Simulation summary

Formula	Symmetry	Case	Functional	Cell volume per atom [Å3/atom]	expt.
C15 ZrCr2	Fd-3m	-	PBEsol	15	volume = 15.65 Å³/atom (diffraction)
LiBaScSb2	I-4m2, no. 119	-	PBEsol	29	-
SrLaAl2Si2	P-3m1, no. 164	-	WC	23	-
KLaTi2O6	C2/m, no. 12	-2% uniaxial strain along [010]	MACE-MPA-0 (machine-learned potential)	17	-
alpha-quartz GeO2	P3_121, no. 152	+0.8% uniaxial strain along [1-100]	PBEsol	14	unstrained GeO2 (P3221): volume = 13.53 Å³/atom (diffraction)
ordered In0.6Al0.4P0.6As0.4	R3m, no. 160	at 3 GPa	r2SCAN	24	-
Ba3Sc2Cu2O5S2	I4/mmm, no. 139	-	HSE06	17	-
BeAg2GeTe3Se	P1, no. 1	-1.5% biaxial strain in the (001) plane	HSE06	27	-
CaY2Te3	P-3m1, no. 164	-	HSE06	30	-
LiZnGe	F-43m, no. 216	-	PBEsol	16	LiZnGe (P-6m2): volume = 16.49 Å³/atom (diffraction)
PtSiO3	C2/m	-	rVV10	12	-
In8Bi7P	F-43m	-	PET-OMat-S (machine-learned potential)	38	-